formula, space group, system, method, remark, result, expt.
AgCuAl, F-43m, -, DFT-PBEsol, doubtful, electron-phonon coupling constant λ 0.478, -
rhombohedral TiTaSi₂, #166, -, DFT-PBEsol, -, lowest optical phonon at the zone centre (negative if imaginary) 168.1 cm⁻¹, -
L10 PdAu, -, -, DFT (r2SCAN), -, volume 16.2 Å³/atom, -
rock-salt AgCl, Fm-3m, at 4 GPa, DFT-PBEsol, -, computed band gap 0.73 eV, AgCl (Fm-3m) at ambient pressure: band gap 3.25 eV
GaAlN2, R3m, +0.5% uniaxial strain along [1-100], PET-OMAD-S+D3(BJ) (machine-learned potential), -, "energy relative to the unstrained cell 0.236 meV/atom; uniaxial stress, positive in tension 1.415 GPa", -
CdAs2, I4122, at 1 GPa, DFT-PBEsol, -, computed band gap 0.24 eV, "CdAs2 (I4122) at ambient pressure: band gap 1.0 eV (approximate value, crystalline)"
rhombohedral KYS₂, #166, -, DFT (r2SCAN), -, computed smallest direct gap 3.466 eV, -
cubic CdSe, #216, -, hybrid DFT (HSE06), -, computed smallest direct gap 1.227 eV, "band gap 1.7 eV (zincblende, 300 K)"
NaCl-type BaS, -, +1.5% (111) biaxial strain, DFT-PBE, -, "energy relative to the unstrained cell 3.054 meV/atom; mean in-plane stress, positive in tension 1.019 GPa", -
tetragonal NaMgGe, #129, -, PET-OMat-S (machine-learned potential), doubtful: the cell is unstable against strain in DFT, elastic constant C11 30.92 GPa; elastic constant C12 37.84 GPa; elastic constant C13 19.12 GPa; elastic constant C33 50.98 GPa; elastic constant C44 18.22 GPa, -
alpha-AlF₃, -, -, DFT-PBE, -, static dielectric constant 5.0, static permittivity 6
hexagonal InGaO3, P63/mmc, -1.6% uniaxial strain along [0001], DFT-PBEsol, -, volume 11.5 Å³/atom, unstrained InGaO3 (P63/mmc): volume 11.42 Å³/atom (diffraction)
cubic Au₂Bi, #227, -, rSCAN, -, density of states within about 0.4 eV of the Fermi level 0.250 states/eV per atom, -
AlB2-type YB2, P6/mmm, -, PET-MAD-S 1.6 (machine-learned potential), -, lowest optical phonon at the zone centre (negative if imaginary) 323.5 cm⁻¹, -
rock-salt ScSe, Fm-3m, -, vdW-DF-C09, -, volume 20.0 Å³/atom, volume 20.09 Å³/atom (diffraction)
cubic VRuSi, #216, -, MACE-MPA-0 (machine-learned potential), -, formation energy -0.36 eV/atom, -
NbGa3, I4/mmm, -1.5% biaxial strain in the (001) plane, DFT-PBE, -, volume 15.8 Å³/atom, "unstrained NbGa3 (I4/mmm): volume 15.65 Å³/atom (293 K, diffraction)"
trigonal CuRh, #164, at the lattice parameters of RuRh, WC+SOC, -, density of states within about 0.2 eV of the Fermi level 1.180 states/eV per atom; mean Fermi velocity 3.098 10⁵ m/s, -
cubic BeTe, #216, external pressure of 4 GPa, GW (G₀W₀@LDA), -, computed smallest direct gap 4.605 eV, BeTe (F-43m) at ambient pressure: smallest direct gap 4.2 eV
hcp Mg, -, +3% (10-10) biaxial strain, DFT-PBE, -, "density of states within about 0.2 eV of the Fermi level 0.413 states/eV per atom; Drude plasma energy (mean over directions) 7.908 eV; resistivity times mean free path, ρλ (mean over directions) 9.631 10⁻¹⁶ Ω m²; mean in-plane stress, positive in tension 1.435 GPa", -
half-Heusler ScNiSb, -, -, PET-OMat-S (machine-learned potential), -, mean lattice thermal conductivity at 300 K 12.51 W/(m K); mean lattice thermal conductivity at 300 K with a single isotope of each element 12.89 W/(m K), "thermal conductivity 8.1 W/(m K) (295 K, measured total)"
cubic AgZnN, #216, -, MACE-MPA-0 (machine-learned potential), -, lowest optical phonon at the zone centre (negative if imaginary) -78.72 cm⁻¹, -
rhombohedral Mg₂PI, #166, -, DFT-PBEsol, without LO-TO splitting, highest zone-center phonon frequency 304 cm-1, -
tetragonal ordered Sn₀.₂₅Si₀.₇₅, #115, uniaxial [100] strain of -0.8%, TPSS, doubtful: the gap is so narrow that the bands may be crossed or inverted, computed smallest direct gap 0.467 eV, -
tetragonal ordered MgSe₀.₅S₀.₅, #123, -, hybrid DFT (HSE06), doubtful: it includes the strain energy of another functional's geometry, energy of mixing from MgS and MgSe in the Fm-3m structure 22.15 meV/atom, -
tetragonal TiSe₂, #141, -, WC, doubtful, density of states within about 0.2 eV of the Fermi level 0.448 states/eV per atom, -
cubic NaSbF₆, #225, uniaxial [111] strain of -1.5%, DFT (r2SCAN), -, mean electron effective mass 0.89 m_e, -
IrPtAg2, P4/mmm, -, DFT-PBEsol, -, density of states within about 0.2 eV of the Fermi level 1.177 states/eV per atom; mean Fermi velocity 3.573 10⁵ m/s; spin polarisation near the Fermi level -3.06 %; shear modulus (Hill average) 50.08 GPa; Young's modulus (Hill average) 138.8 GPa; elastic constant C11 332.5 GPa, -
3R-CaSi2, R-3m, -1.2% uniaxial strain along [1-100], DFT-PBE, -, "density of states within about 0.2 eV of the Fermi level 0.230 states/eV per atom; mean Fermi velocity 4.047 10⁵ m/s; Drude plasma energy (mean over directions) 2.428 eV; resistivity times mean free path, ρλ (mean over directions) 41.64 10⁻¹⁶ Ω m²", -
In2PAs, R-3m, -, r2SCAN+D4, -, volume 21.6 Å³/atom, -
cubic TiNiSi, #216, -, DFT (r2SCAN), -, computed band gap 0.86 eV, -
MgCd2Te3, P3m1, -, SCAN, -, volume 34.4 Å³/atom, -